Computed values

Task: estimate the HSE06+D3(BJ) result for TiSe2 (P63mc) (+1.6% biaxial strain in the (0001) plane).
Answer: density of electronic states g(E) within roughly 0.2 eV on either side of the Fermi level 0.149 states/eV per atom, strain energy Es 3.912 meV per atom and avg. in-plane stress (+ = tension) 1.993 GPa

Q: What does TASK give for gamma′-Co4N (+1.5% biaxial strain in the (111) plane)?
A: The density of electronic states g(E) within roughly 0.2 eV on either side of the Fermi level is 0.921 states/eV per atom, the spin polarization around the Fermi energy is -88.84 % and the maximum spin magnetic moment on a single atom is 2.082 μB.
In experiments on Co4N (Pm-3m), the ordered moment is 1.43 μB (film, for Co, 300 K, XMCD).

Task: estimate the HSE03 result for In3 Rh2 (P-3m1, no. 164) (at 4 GPa).
Answer: density of electronic states g(E) within roughly 0.2 eV on either side of the Fermi level 0.531 states/eV per atom

Q: What does DFT-PBEsol give for NiGaSb (R-3m)?
A: The density of electronic states g(E) within roughly 0.2 eV on either side of the Fermi level is 0.420 states/eV per atom, the Voigt–Reuss–Hill shear modulus is 30.08 GPa, the E_Hill is 82.35 GPa, the single-crystal elastic constant C11 is 147.6 GPa, the single-crystal elastic constant C12 is 87.38 GPa and the single-crystal elastic constant C13 is 86.85 GPa.

Q: What does PBEsol+SOC give for ordered Hf0.5Zr0.5Zn (P4/mmm, no. 123)?
A: The density of electronic states g(E) within roughly 0.2 eV on either side of the Fermi level is 0.251 states/eV per atom and the average Fermi velocity is 3.081 10⁵ m/s.

Q: What does DFT (r2SCAN) give for NiB2 (Pmmn)?
A: The density of electronic states g(E) within roughly 0.2 eV on either side of the Fermi level is 0.344 states/eV per atom.

Q: What does hybrid DFT (HSE06) give for Ge1 Mo1 (P4/nmm, no. 129)?
A: The density of electronic states g(E) within roughly 0.2 eV on either side of the Fermi level is 0.201 states/eV per atom and the average Fermi velocity is 5.268 10⁵ m/s.

Q: What does SCAN+rVV10 give for Ni4 Pt1 Ti1 (F-43m, no. 216)?
A: The density of electronic states g(E) within roughly 0.2 eV on either side of the Fermi level is 0.882 states/eV per atom.

Task: estimate the hybrid DFT (HSE06) result for Al1 Nb1 Ru3 Ti1 (Amm2, no. 38).
Answer: density of electronic states g(E) within roughly 0.2 eV on either side of the Fermi level 0.117 states/eV per atom

Task: estimate the DFT (r2SCAN) result for Al1 B2 (P6/mmm, no. 191) (+2.4% uniaxial strain along [11-20], other dimensions held).
Answer: density of electronic states g(E) within roughly 0.2 eV on either side of the Fermi level 0.116 states/eV per atom, strain energy Es 9.112 meV per atom and stress along the uniaxial loading direction (positive for tension) 13.80 GPa

Task: estimate the mBEEF result for Ni1 Ta1 (P4/nmm, no. 129) (+1.5% biaxial strain in the (001) plane).
Answer: density of electronic states g(E) within roughly 0.2 eV on either side of the Fermi level 0.537 states/eV per atom, average Fermi velocity 4.516 10⁵ m/s, strain energy Es 4.682 meV per atom and avg. in-plane stress (+ = tension) 3.673 GPa

Q: What does HISS give for Ga1 Li2 Rh1 (F-43m, no. 216)?
A: The density of electronic states g(E) within roughly 0.2 eV on either side of the Fermi level is 0.267 states/eV per atom and the average Fermi velocity is 9.668 10⁵ m/s.

Task: estimate the SG4 result for Mo2 Rh1 Ti3 (P4/mmm, no. 123).
Answer: density of electronic states g(E) within roughly 0.2 eV on either side of the Fermi level 0.974 states/eV per atom

Task: estimate the SCAN+rVV10 result for B1 Hf2 Ru6 (Fm-3m, no. 225) (on the lattice of Nb2Ru6B).
Answer: density of electronic states g(E) within roughly 0.2 eV on either side of the Fermi level 1.050 states/eV per atom

Q: What does r2SCAN-L give for K1 O3 Sn1 (P4mm, no. 99)?
A: The density of electronic states g(E) within roughly 0.2 eV on either side of the Fermi level is 1.335 states/eV per atom.

Q: What does DFT (LDA) give for Cu3 Sn1 (P63/mmc, no. 194) (+1.5% biaxial strain in the (11-20) plane) (remark: doubtful)?
A: The density of electronic states g(E) within roughly 0.2 eV on either side of the Fermi level is 0.277 states/eV per atom.

Task: estimate the hybrid DFT (HSE06) result for Al1 As1 N1 P1 (P2221, no. 17).
Answer: density of electronic states g(E) within roughly 0.2 eV on either side of the Fermi level 0.037 states/eV per atom

Q: What does DFT (LDA) give for S1 Te1 Ti1 (P-6m2, no. 187) (at 6 GPa)?
A: The density of electronic states g(E) within roughly 0.2 eV on either side of the Fermi level is 0.836 states/eV per atom and the maximum spin magnetic moment on a single atom is 0.000 μB.

Q: What does DFT (LDA) give for Al1 Mn1 Mo1 W1 (F-43m, no. 216) (on the lattice of WMnFeAl)?
A: The density of electronic states g(E) within roughly 0.2 eV on either side of the Fermi level is 0.964 states/eV per atom, the average Fermi velocity is 3.398 10⁵ m/s and the maximum spin magnetic moment on a single atom is 0.000 μB.

Task: estimate the hybrid DFT (HSE06) result for Rh1 Si2 Ta2 (P4/mbm, no. 127).
Answer: density of electronic states g(E) within roughly 0.2 eV on either side of the Fermi level 0.419 states/eV per atom

Q: What does TM give for As3 In4 N1 (P3m1, no. 156) (at 1.5 GPa)?
A: The density of electronic states g(E) within roughly 0.2 eV on either side of the Fermi level is 0.092 states/eV per atom.

Task: estimate the DFT-PBEsol result for D022-Mn3Ga (I4/mmm, no. 139) (-2% uniaxial strain along [001]).
Answer: density of electronic states g(E) within roughly 0.2 eV on either side of the Fermi level 0.886 states/eV per atom, average Fermi velocity 2.738 10⁵ m/s, spin polarization around the Fermi energy -47.75 %, maximum spin magnetic moment on a single atom 2.550 μB, strain energy Es 1.609 meV per atom and stress along the uniaxial loading direction (positive for tension) -1.858 GPa
Experiment gives unstrained Mn3Ga (I4/mmm) an ordered moment of 2 μB (powder, for Mn, neutron diffraction).

Q: What does vdW-DF-C09 give for TiSnTaSe6 (P3m1) (-1% biaxial strain in the (10-10) plane)?
A: The density of electronic states g(E) within roughly 0.2 eV on either side of the Fermi level is 0.337 states/eV per atom.

Q: What does DFT-PBEsol give for In (I4/mmm, no. 139)?
A: The density of electronic states g(E) within roughly 0.2 eV on either side of the Fermi level is 0.410 states/eV per atom, the average Fermi velocity is 16.08 10⁵ m/s, the ħω_p (directional average) is 10.56 eV, the free-carrier plasma energy in the ab plane is 10.53 eV, the Drude plasma energy ħω_p along the c axis is 10.64 eV and the orientationally averaged ρλ figure of merit is 7.201 10⁻¹⁶ Ω m².
In experiments on it, the plasma energy is 10.9 eV (unrestricted Drude plus two-Lorentz fit).

Q: What does DFT-PBEsol give for RhIn2 (Cmc21) (+3% uniaxial strain along [001])?
A: The density of electronic states g(E) within roughly 0.2 eV on either side of the Fermi level is 0.401 states/eV per atom, the strain energy Es is 3.095 meV per atom and the stress along the uniaxial loading direction (positive for tension) is 1.566 GPa.

Task: estimate the r2SCAN+rVV10 result for Al2 Cu1 Pt1 Ru2 (C2, no. 5).
Answer: density of electronic states g(E) within roughly 0.2 eV on either side of the Fermi level 0.541 states/eV per atom

Task: estimate the hybrid DFT (HSE06) result for In1 Pt5 (P-62m, no. 189) (-0.8% biaxial strain in the (0001) plane).
Answer: density of electronic states g(E) within roughly 0.2 eV on either side of the Fermi level 0.716 states/eV per atom, strain energy Es 1.897 meV per atom and avg. in-plane stress (+ = tension) -2.921 GPa

Task: estimate the hybrid DFT (HSE06) result for Ag1 Au4 Ba2 Bi3 (P-4m2, no. 115).
Answer: density of electronic states g(E) within roughly 0.2 eV on either side of the Fermi level 0.247 states/eV per atom

Q: What does hybrid DFT (HSE06) give for Co1 Ge1 Pt1 (F-43m, no. 216) (on the lattice of RhPtGe)?
A: The density of electronic states g(E) within roughly 0.2 eV on either side of the Fermi level is 0.405 states/eV per atom, the spin polarization around the Fermi energy is -11.69 % and the maximum spin magnetic moment on a single atom is 1.769 μB.

Task: estimate the DFT (LDA) result for Sn1 Ti3 (Pm-3n, no. 223).
Answer: density of electronic states g(E) within roughly 0.2 eV on either side of the Fermi level 1.610 states/eV per atom

Q: What does BLYP give for Rh1 V2 W1 (P4/mmm, no. 123)?
A: The density of electronic states g(E) within roughly 0.2 eV on either side of the Fermi level is 1.202 states/eV per atom.

Q: What does WC give for Mn1 P1 (Cmcm, no. 63)?
A: The density of electronic states g(E) within roughly 0.2 eV on either side of the Fermi level is 0.757 states/eV per atom and the average Fermi velocity is 1.853 10⁵ m/s.